* BiInSe3, freestanding sheet: DFT-LDA unit-cell parameter a 3.984 Å, lattice parameter b 6.926 Å, average nearest-neighbor distance ⟨dNN⟩ 2.742 Å, distance between the outermost atomic planes 6.749 Å
* GaAlBi2 (space group P-4m2, #115): DFT (PBE) unit-cell parameter a 4.566 Å, lattice parameter c 6.421 Å, mass per unit volume 6.383 g/cm^3, average nearest-neighbor distance ⟨dNN⟩ 2.790 Å, shortest bond length from Bi to its first coordination sphere 2.789 Å, maximum distance from Bi to its first-shell neighbors 2.793 Å
* Eu3VB7 (space group Cmcm, #63): PBE+U unit-cell parameter a 3.455 Å, lattice parameter b 16.77 Å, lattice parameter c 9.751 Å
* ZrWSiN (space group R3m, #160), at a pressure of 20 GPa: DFT-LDA unit-cell parameter a 3.071 Å, lattice parameter c 18.62 Å, mass per unit volume 10.38 g/cm^3, average nearest-neighbor distance ⟨dNN⟩ 2.207 Å, shortest bond length from Si to its first coordination sphere 2.544 Å, maximum distance from Si to its first-shell neighbors 2.740 Å
* ScTaAl2 (space group Pmn21): DFT (PBEsol) unit-cell parameter a 3.769 Å, lattice parameter b 7.461 Å, lattice parameter c 5.222 Å, mass per unit volume 6.329 g/cm^3, average nearest-neighbor distance ⟨dNN⟩ 2.637 Å, shortest bond length from Ta to its first coordination sphere 2.680 Å
* Nd2CuO4 (space group I4/mmm): DFT (PBEsol) unit-cell parameter a 3.895 Å, lattice parameter c 11.76 Å, mass per unit volume 7.745 g/cm^3, average nearest-neighbor distance ⟨dNN⟩ 2.148 Å [measured: a = 3.944 Å (tetragonal), density = 7.3 g/cm³ (tetragonal)]
* AsNbTe4 (space group Cmmm, #65), at a pressure of 0.5 GPa: DFT (PBE) unit-cell parameter a 9.670 Å, lattice parameter b 9.766 Å, lattice parameter c 3.933 Å, mass per unit volume 6.064 g/cm^3, average nearest-neighbor distance ⟨dNN⟩ 2.790 Å, mean distance between the niobium site and the 6 closest atoms 2.778 Å
* monoclinic Ga2O3, +1% isotropic strain within the (100) plane: DFT (PBEsol) unit-cell parameter a 12.15 Å, lattice parameter b 3.081 Å, lattice parameter c 5.872 Å, mass per unit volume 5.841 g/cm^3, average nearest-neighbor distance ⟨dNN⟩ 1.870 Å, shortest bond length from Ga to its first coordination sphere 1.844 Å [measured: Ga2O3 (monoclinic beta, C2/m): a = 12.219, b = 3.04, c = 5.805 Å (ceramic, powder XRD, on the paper's own axes); unstrained Ga2O3 (beta, C2/m): density = 5.88 g/cm³]
* half-Heusler NbRuSb (space group F-43m, #216): DFT (PBE) unit-cell parameter a 6.179 Å, mass per unit volume 8.891 g/cm^3, average nearest-neighbor distance ⟨dNN⟩ 2.675 Å [measured: a = 6.137 Å (experimental value quoted from Evers et al.)]
* SrVFeO4 (space group Cm, #8): PBE+U unit-cell parameter a 19.16 Å, lattice parameter b 8.196 Å, lattice parameter c 5.391 Å, β angle of the conventional unit cell 90.00 deg
* Ni2Ti2N3F3 (space group R3): DFT (PBE) unit-cell parameter a 5.173 Å, lattice parameter c 14.86 Å, mass per unit volume 4.514 g/cm^3, average nearest-neighbor distance ⟨dNN⟩ 1.969 Å
* TaMoSe4 (space group P-6m2): PBE+D3(BJ) unit-cell parameter a 3.352 Å, lattice parameter c 12.66 Å, mass per unit volume 7.990 g/cm^3, average nearest-neighbor distance ⟨dNN⟩ 2.560 Å, shortest bond length from Se to its first coordination sphere 2.541 Å, maximum distance from Se to its first-shell neighbors 2.580 Å
* CoPdNi2 (space group Pmm2), -2.4% biaxial strain in the (010) plane: DFT (PBEsol) unit-cell parameter a 2.500 Å, lattice parameter b 4.172 Å, lattice parameter c 4.323 Å, mass per unit volume 10.42 g/cm^3, average nearest-neighbor distance ⟨dNN⟩ 2.463 Å, shortest bond length from Ni to its first coordination sphere 2.430 Å
* SnBiSbTe4 (space group I-4m2, #119): DFT (PBE) unit-cell parameter a 6.274 Å, lattice parameter c 12.42 Å, mass per unit volume 6.521 g/cm^3, average nearest-neighbor distance ⟨dNN⟩ 3.100 Å
* Ge2As2Te5 (space group P-3m1, #164): rev-vdW-DF2 unit-cell parameter a 4.149 Å, lattice parameter c 16.68 Å, mass per unit volume 6.232 g/cm^3, average nearest-neighbor distance ⟨dNN⟩ 2.915 Å, shortest bond length from Te to its first coordination sphere 2.857 Å, maximum distance from Te to its first-shell neighbors 3.028 Å [measured: a = 4.084, c = 17.01 Å (trigonal), density = 6.3 g/cm³ (trigonal, X-ray density)]
* WMo7 (space group P2/m), +0.8% biaxial strain in the (100) plane: DFT (PBE) unit-cell parameter a 2.723 Å, lattice parameter b 9.024 Å, lattice parameter c 5.289 Å, mass per unit volume 11.10 g/cm^3, average nearest-neighbor distance ⟨dNN⟩ 2.723 Å, shortest bond length from Mo to its first coordination sphere 2.723 Å
* Mg3ZnTe4 (space group Cmmm), +3% uniaxial strain along [001]: r2SCAN meta-GGA unit-cell parameter a 8.431 Å, lattice parameter b 11.58 Å, lattice parameter c 4.335 Å, mass per unit volume 5.090 g/cm^3, average nearest-neighbor distance ⟨dNN⟩ 2.813 Å, shortest bond length from Te to its first coordination sphere 2.657 Å
* RhCuAl4 (space group I422, #97), uniaxial strain ε = +2.4% along [001]: DFT (PBEsol) unit-cell parameter a 5.953 Å, lattice parameter c 5.124 Å, mass per unit volume 5.018 g/cm^3, average nearest-neighbor distance ⟨dNN⟩ 2.561 Å, shortest bond length from Al to its first coordination sphere 2.561 Å, maximum distance from Al to its first-shell neighbors 3.242 Å
* kesterite-type Cu2ZnSnSe4, -1% isotropic strain within the (001) plane: DFT (PBE) unit-cell parameter a 5.712 Å, lattice parameter c 11.67 Å, mass per unit volume 5.469 g/cm^3, average nearest-neighbor distance ⟨dNN⟩ 2.461 Å, shortest bond length from Zn to its first coordination sphere 2.492 Å, maximum distance from Zn to its first-shell neighbors 2.492 Å [measured: unstrained Cu2ZnSnSe4 (I-4): a = 5.68, c = 11.36 Å; unstrained Cu2ZnSnSe4 (tetragonal, I-4): density = 5.689 g/cm³]
* Ga2Al3As4Sb (space group R3m): DFT (PBE) unit-cell parameter a 4.130 Å, lattice parameter c 50.63 Å, mass per unit volume 4.275 g/cm^3, average nearest-neighbor distance ⟨dNN⟩ 2.502 Å, shortest bond length from Ga to its first coordination sphere 2.489 Å, maximum distance from Ga to its first-shell neighbors 2.518 Å
* W2Mo2S7Se (space group P3m1, #156): PBE+D3(BJ) unit-cell parameter a 3.166 Å, lattice parameter c 24.38 Å, mass per unit volume 6.773 g/cm^3, average nearest-neighbor distance ⟨dNN⟩ 2.414 Å, shortest bond length from S to its first coordination sphere 2.394 Å, maximum distance from S to its first-shell neighbors 2.410 Å
* Nb7Mn6B2C6 (space group P6/m, #175): DFT (PBE) unit-cell parameter a 9.562 Å, lattice parameter c 3.051 Å
* HfZrSiGeO8 (space group I-4m2, #119): DFT (PBE) unit-cell parameter a 6.714 Å, lattice parameter c 6.164 Å, mass per unit volume 5.957 g/cm^3, average nearest-neighbor distance ⟨dNN⟩ 1.775 Å, shortest bond length from O to its first coordination sphere 1.647 Å, maximum distance from O to its first-shell neighbors 1.755 Å
* Ge5C7 (space group Cm, #8), -0.75% isotropic strain within the (010) plane: r2SCAN meta-GGA unit-cell parameter a 13.37 Å, lattice parameter b 2.866 Å, lattice parameter c 7.754 Å, mass per unit volume 5.083 g/cm^3, average nearest-neighbor distance ⟨dNN⟩ 1.753 Å, shortest bond length from C to its first coordination sphere 1.339 Å
* V2MoP12 (space group C2/c, #15): DFT (PBE) unit-cell parameter a 16.32 Å, lattice parameter b 5.876 Å, lattice parameter c 10.79 Å, β angle of the conventional unit cell 115.4 deg
* CaNi4Si (space group P6/mmm, #191): DFT (PBE) unit-cell parameter a 5.095 Å, lattice parameter c 7.426 Å
* NiGe2 (space group Cmce), -2% biaxial strain in the (001) plane: r2SCAN meta-GGA unit-cell parameter a 10.62 Å, lattice parameter b 5.621 Å, lattice parameter c 5.807 Å, mass per unit volume 7.819 g/cm^3, average nearest-neighbor distance ⟨dNN⟩ 2.464 Å, shortest bond length from Ge to its first coordination sphere 2.455 Å [measured: NiGe2 (Cmce): a = 10.83, b = 5.763, c = 5.762 Å (on the paper's own axes)]
* Mn6PtAl2 (space group P-62m, #189): DFT (PBEsol) (remark: doubtful) unit-cell parameter a 6.912 Å, lattice parameter c 2.554 Å, mass per unit volume 9.092 g/cm^3, average nearest-neighbor distance ⟨dNN⟩ 2.422 Å, shortest bond length from Pt to its first coordination sphere 2.456 Å, maximum distance from Pt to its first-shell neighbors 2.554 Å
* HfPdSe4 (space group P2/m, #10), +2% isotropic strain within the (100) plane: rev-vdW-DF2 unit-cell parameter a 5.745 Å, lattice parameter b 3.827 Å, lattice parameter c 6.292 Å, mass per unit volume 7.213 g/cm^3, average nearest-neighbor distance ⟨dNN⟩ 2.597 Å, shortest bond length from Hf to its first coordination sphere 2.662 Å
* Ba3Au2 (space group R-3, #148), at a pressure of 3 GPa: DFT (PBEsol) unit-cell parameter a 9.600 Å, lattice parameter c 18.26 Å, mass per unit volume 8.264 g/cm^3, shortest bond length from Ba to its first coordination sphere 3.169 Å, relative volume variation -9.793 %
* La3Ti2N3O4 (space group I-4m2), -1% uniaxial strain along [110]: DFT (PBE) unit-cell parameter a 3.930 Å, lattice parameter c 20.86 Å, mass per unit volume 6.373 g/cm^3, average nearest-neighbor distance ⟨dNN⟩ 2.155 Å, shortest bond length from Ti to its first coordination sphere 1.932 Å, maximum distance from Ti to its first-shell neighbors 1.983 Å
* Zn2CrP2O9 (space group C2): PBE+U unit-cell parameter a 12.74 Å, lattice parameter b 9.230 Å, lattice parameter c 8.959 Å, β angle of the conventional unit cell 134.6 deg